DFT results

We ran GGA-PBEsol on FO3PSr (P21/c) (remark: without LO-TO splitting) and found that its highest-frequency Γ mode without LO–TO splitting is 1171 1/cm. In experiments on FO3PSr (P21/c), the highest zone-centre phonon is 1192 cm⁻¹ (powder, ATR infrared spectroscopy).
When the neutral point defect H_i in Hf2S3 (R-3) (sulfur-rich, 30 atoms/cell) is calculated with r²SCAN, the E_f is 0.51 eV.
When a (11-20)-oriented AlCaCu2 surface (R3m) (t_film = 4.2 Å) is calculated with HSE, the workfunction is 3.57 eV.
When Co2FeAl (Fm-3m) is calculated with GGA-PBEsol, the DOS within ~0.4 eV of EF is 0.442 states/eV per atom, the spin polarization near EF is -3.03 % and the largest atomic spin magnetic moment is 2.738 μB. As measured, CoFe0.5Al0.5 (Pm-3m) has an ordered moment of 2.68 μB (film, 10 nm, for Fe, 300 K, XMCD sum rules).
When CrPdPt2 (P4/mmm) is calculated with MACE-MPA-0 (machine-learned potential), the mean atomic volume is 15.1 Å³ per atom.
We ran HSE on a (11-20)-oriented Ge3SeTe2 surface (P3m1) (t_film = 6.1 Å) and found that its computed band gap Eg is 1.09 eV.
We ran HLE17 on a (001)-oriented Ir2Pt surface (Cmcm) (t_film = 9.6 Å) and found that its DOS within ~0.2 eV of EF is 1.585 states/eV per atom.
We ran HSEsol on a (11-20)-oriented As2MgO6 surface (P-31m) (t_film = 7.2 Å) and found that its ionization energy is 8.88 eV.
We ran r2SCAN+SOC on La substituting for Y in YSc2Pd4Zn (R-3m) (1 in 4) and found that its substitution energy E_sub is 0.42 eV.
We ran PET-OMat-S (machine-learned potential) on a (100)-oriented Ag3Au8 surface (C2/m) (t_film = 13.2 Å) and found that its surface energy σ is 0.89 J/m2.
We ran HSE on a (11-20)-oriented CaHgO2 surface (P63/mmc) (t_film = 3.6 Å) and found that its ionization energy is 6.75 eV.
We ran PET-OMat-S (machine-learned potential) on MoNi5 (P-62m) and found that its isotropic shear modulus μ (Hill approximation) is 80.32 GPa, its polycrystalline Young's modulus (Hill) is 214.4 GPa, its C11 is 341.4 GPa, its C12 is 178.6 GPa, its C13 is 130.8 GPa and its C33 is 377.6 GPa.
We ran HSE on the point defect Hf_W (site 2 of 2) in N7Nb2Ti3W2 (P3m1) (12.5% Hf doping) (remark: doubtful: the cell isn't fully relaxed) and found that its DOS within ~0.4 eV of EF is 0.291 states/eV per atom.
We ran SCAN on Al8CoNiRh6 (I4/mmm) (remark: doubtful: it includes the strain energy of another functional's geometry) and found that its mixing enthalpy with respect to P4/mmm Rh3CoAl4 and P4/mmm Rh3NiAl4 is 7.832 meV/atom.
When a (100)-oriented Ag2GeS3 surface (Imm2) (t_film = 7.6 Å) is calculated with r²SCAN, the ionization energy is 5.84 eV.
We ran r²SCAN on the neutral point defect Cu_i in Al7As3InP5 (Cm) (32-atom supercell, referenced to the pure elements) and found that its E_f is 2.20 eV.
We ran r2SCAN+SOC on an isolated sheet of Br6GeMn2 (C2/m) (1-layer-thick film) and found that its ionization energy is 6.50 eV.
When a (110)-oriented BaScZn2 surface (P4/mmm) (t_film = 5.0 Å) is calculated with EV93, the DOS within ~0.2 eV of EF is 1.027 states/eV per atom.
We ran r²SCAN on Au4GeO6Si (P1) and found that its median energy of optical transitions is 6.178 eV and its mixing enthalpy with respect to Cc Au2GeO3 and Cc Au2SiO3 is 2.828 meV/atom.
When a (11-20)-oriented ordered Cd0.75Hg0.25Te surface (P3m1) (t_film = 11.5 Å) is calculated with LDA (remark: doubtful: it includes the strain energy of another functional's geometry), the surface energy σ is 0.29 J/m2.
We ran r2SCAN+rVV10 on the neutral point defect V_Sc (site 1 of 3) in Co3Sc2Zr (P-3m1) (36-atom supercell, referenced to the pure elements) (remark: doubtful: it includes the strain energy of another functional's geometry) and found that its E_f is 4.40 eV.
We ran LDA on the point defect P_S (site 2 of 3) in CuGeLa3S7 (P63) (1 out of 14) (remark: doubtful: the moment doesn't fit the electron count, so bands are partly filled on this k-mesh) and found that its computed max. energy gap near EF is 1.163 eV and its computed E_gap (HOMO-LUMO) is 0.000 eV. Experimentally, undoped CuGeLa3S7 (hexagonal, P63) has a band gap of 2.57 eV (approximate value).
We ran HSE on Ba3Ca2Sr5Zn2 (Imm2) and found that its enthalpy of formation is -0.04 eV/atom.
When the point defect Si_Ge (5-fold site) in Ge3LaRu (I4mm) (1 out of 15) is calculated with r²SCAN, the a-axis length is 4.429 Å, the unit cell dimension c is 10.11 Å, the d_avg (doped site to nearest atom) is 2.299 Å and the relative change in volume per atom is -0.596 %.
When Br substituting for N (site 1 of 2) in orthorhombic ZnSiN2 (Pna21) (6.25% Br) is calculated with LDA (remark: doubtful: the cells may differ in a second way, such as a distortion that only some of them made, so their differences needn't come from the stated change), the computed max. energy gap near EF is 2.098 eV and the computed E_gap (HOMO-LUMO) is 1.017 eV.
We ran HISS on vanadium on the niobium site (site 1 of 2) in NbS4W (Cm) (1 out of 6) and found that its net magnetic moment of the simulation cell (spin only) is 5.887 μB and its largest atomic spin magnetic moment is 1.722 μB.
When Cu substituting for Ag in CaAg2In5 (Immm) (1 in 6) is calculated with LDA (remark: doubtful: it includes the strain energy of another functional's geometry), the substitution energy E_sub is 0.26 eV.
When a (100)-oriented Cl5Cs2FIr surface (I4mm) (t_film = 7.1 Å) is calculated with r²SCAN, the EA is 5.74 eV.
When Cu7Pt4Rh (P-3m1) is calculated with GGA-PBEsol, the C33 is 340.0 GPa, the C44 is 65.20 GPa and the Hill-averaged Poisson ratio is 0.328.
When the neutral point defect Cu_i in CsKMg2Sb2 (P4mm) (supercell of 24 atoms) is calculated with PBEsol+D3(BJ) (remark: doubtful: the moment doesn't fit the electron count, so bands are partly filled on this k-mesh), the net magnetic moment of the simulation cell (spin only) is 0.714 μB and the largest atomic spin magnetic moment is 0.252 μB.
We ran HSEsol on a (11-20)-oriented CdHgSSe surface (P3m1) (t_film = 10.6 Å) and found that its ionization energy is 6.13 eV.
We ran HISS on a (010)-oriented AsGaIn4P4 surface (Imm2) (t_film = 6.2 Å) and found that its ionization energy is 5.65 eV.